Simulation summary

* LiLuNiPb [No. 216]: HSE06 theoretical smallest direct gap 0.964 eV, hole mass (harmonic mean over directions) 0.182 m_e
* CoNiInSb [No. 51], -1.5% isotropic strain within the (100) plane: r2SCAN magnetic moment 0.2 μB/atom
* NbVAu8Ag2 [P4/mmm]: PBEsol density 16.19 g/cm³, mean distance to the nearest neighbour 2.814 Å, lattice constant a 2.845 Å, lattice constant c 24.52 Å, mean distance from the V site to its 12 nearest neighbours 2.763 Å
* GeTe$_2$ [No. 92]: MACE-MPA-0 (machine-learned potential) (remark: doubtful: it relaxed to a cell whose proportions differ from the given one's by over 8%) volume 33 Å³/atom
* Pr2O2S [P-3m1]: PBEsol magnetic moment 0.8 μB/atom
* YSc$_2$O$_3$ [No. 164]: MACE-MPA-0 (machine-learned potential) formation energy -3.0 eV/atom
* MgGeO$_3$ [No. 11], at 2 gigapascals: rev-vdW-DF2 theoretical band gap 3.0 eV [expt.: MgGeO3 (Pbca) at ambient pressure: optical gap 5.68 eV (polycrystal, 295 K, diffuse reflectance)]
* BaAgLiSe$_2$ [No. 67]: HSE06 formation energy -1.3 eV/atom
* Sc3CoPt2 [P4/mmm], +0.75% biaxial strain in the (001) plane: OFR2 (remark: doubtful) spin polarisation near the Fermi level 20.20 %, largest spin moment on one atom 1.154 μB
* SnGe11Si2 [R3m]: r2SCAN formation energy 0.0 eV/atom
* Y$_2$Ru$_3$Au [No. 166]: LDA density of states within about 0.2 eV of the Fermi level 1.137 states/eV per atom
* Ba$_2$ScBiPb$_2$O$_9$ [No. 65]: HSE06 theoretical smallest direct gap 2.269 eV
* Mg$_2$Sn$_2$STe$_3$ [No. 99]: r2SCAN onset of strong absorption (10 per μm) 1.059 eV, reflectance at 589 nm 38.36 %, refractive index at 589 nm 3.560, refractive index at 193 nm 1.435, extinction coefficient at 193 nm 2.101
* TaPCl [No. 8], +2% isotropic strain within the (001) plane: vdW-DF-C09 density of states within about 0.2 eV of the Fermi level 0.346 states/eV per atom, energy relative to the unstrained cell 7.065 meV/atom, mean in-plane stress, positive in tension 3.110 GPa
* PbHg$_4$S$_3$Te$_2$ [No. 139]: WC density of states within about 0.2 eV of the Fermi level 0.351 states/eV per atom
* TiNiCu$_2$ [No. 11], ε$_{biax}$ = +1% in the (001) plane, all other strains zero: HSE06 theoretical band gap 0.0 eV
* Rh$_3$Ni$_3$Cu [No. 8]: HSE06 theoretical band gap 0.0 eV
* ScTi$_3$N$_4$ [No. 194]: MACE-MPA-0 (machine-learned potential) bulk modulus 240 GPa
* Ti$_6$ZnGa [No. 200], +1.5% isotropic strain within the (001) plane: PET-OMat-S (machine-learned potential) volume 17 Å³/atom
* AgAuNiSn [P3m1]: r²SCAN-L theoretical band gap 0.0 eV
* C$_{10}$H$_{12}$P$_2$O$_4$ [No. 2]: rVV10 theoretical smallest direct gap 3.509 eV
* AgH$_4$C$_2$N$_3$Te$_2$ [No. 14]: rVV10 electron effective mass 1.15 m_e
* La2Ir4GaGe3 [P-4m2], on the lattice of La2Ir4GaSi3: HSE06 theoretical band gap 0.0 eV
* Co$_3$Ni$_8$ [No. 12]: EAM (force field) bulk modulus 180 GPa
* Rb$_2$CsNbO$_4$ [No. 121]: G0W0+BSE binding energy of the lowest direct exciton 0.856 eV, refractive index at 589 nm with excitons 1.712
* Li$_2$PbMnCl$_6$ [No. 2], parallel magnetic moments: CAM-B3LYP theoretical band gap 7.4 eV
* TiGe$_3$ [No. 63]: r2SCAN lattice constant a 3.742 Å, lattice constant b 19.00 Å, lattice constant c 3.771 Å, density 6.582 g/cm³, mean distance to the nearest neighbour 2.559 Å
* Ti$_2$TaIr [No. 131]: SCAN (remark: doubtful: it includes the strain energy of another functional's geometry) energy relative to the Ama2 structure 2.52 meV/atom
* InSc$_2$Al$_4$N$_7$ [No. 160], constrained to the InGa$_2$Al$_4$N$_7$ lattice: PBEsol (remark: doubtful) electron effective mass 0.45 m_e
* Ge$_2$PbCl$_7$F [No. 8], constrained to the Ge$_2$SnCl$_7$F lattice: LDA electron effective mass 0.87 m_e
* TaNbN2 [Imm2], +0.8% biaxial strain in the (001) plane: r2SCAN volume 11 Å³/atom
* KAg$_2$BiCl$_6$ [No. 148]: HSE06 theoretical band gap 4.4 eV